HSE06 hybrid DFT run on titanium orthosilicate (Cmmm, no. 65) finished: calculated smallest valence-to-conduction band gap at the same k-point = 2.648 eV
DFT-LDA run on AgPb4O4Cl (P4/n), sheet, 1 layer finished: calculated smallest valence-to-conduction band gap at the same k-point = 2.658 eV
HSE06@PBE run on ferroelectric orthorhombic hafnium oxide(010) surface, 5.0 Å thick film finished: calculated smallest valence-to-conduction band gap at the same k-point = 5.300 eV; vs lab value: bulk HfO2 (monoclinic, P21/c): smallest direct gap = 5.61 eV (powder, 300 K, diffuse reflectance)
PBE0@PBE run on Al3P2As (Imm2), (010) surface, 5.9 Å film finished: calculated smallest valence-to-conduction band gap at the same k-point = 1.951 eV
HSE06@PBE run on ordered Cs0.5Rb0.5Cl(10-10) surface (P-3m1, no. 164), 12.0 Å thick film finished: calculated smallest valence-to-conduction band gap at the same k-point = 5.873 eV
rVV10 run on H2P2ZrO6 (P-3m1), sheet, 2 layers finished: calculated smallest valence-to-conduction band gap at the same k-point = 4.318 eV
HSE06 hybrid DFT run on magnesium oxide(110) surface, 10.5 Å thick film finished: calculated smallest valence-to-conduction band gap at the same k-point = 3.426 eV; vs lab value: bulk MgO (Fm-3m): band gap = 7.77 eV
PBE0@PBE run on ordered Ga0.5Al0.5N(11-20) surface (R3m, no. 160), 7.8 Å thick film finished: calculated smallest valence-to-conduction band gap at the same k-point = 3.915 eV
HSE06@PBE run on MgCdTe2 (R3m), (11-20) surface, 9.2 Å film finished: calculated smallest valence-to-conduction band gap at the same k-point = 2.598 eV
PW91 run on niningerite (magnesium sulfide), (001) face, 7.8 Å thick film finished: calculated smallest valence-to-conduction band gap at the same k-point = 3.150 eV
DFT (PBEsol) run on CdHfAs2O8 (I-4m2, no. 119) finished: calculated smallest valence-to-conduction band gap at the same k-point = 3.084 eV
HSE06@PBE run on B2NP (R3m, no. 160) finished: calculated smallest valence-to-conduction band gap at the same k-point = 2.387 eV
optB88-vdW run on lead tin telluride (PbSnTe3) (R3m, no. 160), (11-20) face, 4.3 Å thick film (remark: doubtful: the gap is so narrow that the bands may be crossed or inverted) finished: calculated smallest valence-to-conduction band gap at the same k-point = 0.278 eV
DFT (PBEsol) run on ordered In0.25Ga0.25Al0.5P(11-20) surface (R3m, no. 160), 5.9 Å thick film finished: calculated smallest valence-to-conduction band gap at the same k-point = 0.514 eV
MS2 run on lead mercury telluride (PbHgTe2) (P3m1, no. 156), ultrathin sheet, 3 layers thick (remark: doubtful: the gap is so narrow that the bands may be crossed or inverted) finished: calculated smallest valence-to-conduction band gap at the same k-point = 0.165 eV
DFT (PBEsol) run on Ga3P2As(010) surface (Imm2, no. 44), 17.5 Å thick film finished: calculated smallest valence-to-conduction band gap at the same k-point = 1.378 eV
DFT (PBE) run on magnesium cadmium telluride (MgCd2Te3) (P3m1, no. 156), (11-20) face, 4.6 Å thick film finished: calculated smallest valence-to-conduction band gap at the same k-point = 2.217 eV
HSE06 hybrid DFT run on titanium tin sulfide (TiSnS4) (Imma, no. 74), (110) face, 10.2 Å thick film finished: calculated smallest valence-to-conduction band gap at the same k-point = 1.686 eV
DFT (PBEsol) run on scandium aluminate(001) surface (C2/m, no. 12), 12.8 Å thick film finished: calculated smallest valence-to-conduction band gap at the same k-point = 3.971 eV
PBE0@PBE run on 3C-aluminum nitride(110) surface, 9.3 Å thick film finished: calculated smallest valence-to-conduction band gap at the same k-point = 4.831 eV; vs lab value: AlN (F-43m): smallest direct gap = 5.93 eV (film, spectroscopic ellipsometry)
HSE06@PBE run on ordered ZnSe0.5Te0.25S0.25(100) surface (I-42m, no. 121), 14.2 Å thick film finished: calculated smallest valence-to-conduction band gap at the same k-point = 1.523 eV
r2SCAN+rVV10 run on β-silicon nitride (P6_3/m, no. 176) finished: calculated smallest valence-to-conduction band gap at the same k-point = 5.068 eV; vs lab value: Si3N4 (c (cubic), Fd-3m): band gap = 4.8 eV
HSE06@PBE run on wurtzite GaN (P63mc), (10-10) surface, 5.6 Å film finished: calculated smallest valence-to-conduction band gap at the same k-point = 3.061 eV; vs lab value: bulk GaN (wurtzite, P63mc): band gap = 3.5 eV
PBE+D3(BJ) run on Co2Si-type distrontium germanide finished: calculated smallest valence-to-conduction band gap at the same k-point = 0.409 eV
PBE+D3(BJ) run on SbBr3 (C2/m), sheet, 1 layer finished: calculated smallest valence-to-conduction band gap at the same k-point = 2.651 eV
HSE06@PBE run on zinc-blende AlP (F-43m), (110) surface, 5.8 Å film finished: calculated smallest valence-to-conduction band gap at the same k-point = 1.294 eV; vs lab value: bulk AlP (zincblende, F-43m): smallest direct gap = 3.58 eV (300 K)
DFT (PBE) run on sodium gallium selenide (NaGaSe2) (I4/mcm, no. 140), (101) face, 4.9 Å thick film finished: calculated smallest valence-to-conduction band gap at the same k-point = 1.977 eV
r2SCAN meta-GGA run on Al2NP(11-20) surface (R3m, no. 160), 5.2 Å thick film finished: calculated smallest valence-to-conduction band gap at the same k-point = 1.152 eV
PBE0@PBE run on ZrGeO4, (001) film, about 10 Å thick, with Se for the outermost O finished: calculated smallest valence-to-conduction band gap at the same k-point = 2.489 eV
HSEsol run on MgZnNF (P-6m2), (11-20) surface, 3.5 Å film finished: calculated smallest valence-to-conduction band gap at the same k-point = 3.667 eV
PBEsol+U run on Ti2N2O (Cmc21), (010) surface, 12.1 Å film finished: calculated smallest valence-to-conduction band gap at the same k-point = 2.224 eV
PBE0@PBE run on beta-NbNO finished: calculated smallest valence-to-conduction band gap at the same k-point = 3.826 eV; vs lab value: NbNO (P21/c): optical gap = 2.1 eV (at an unstated temperature, on a film)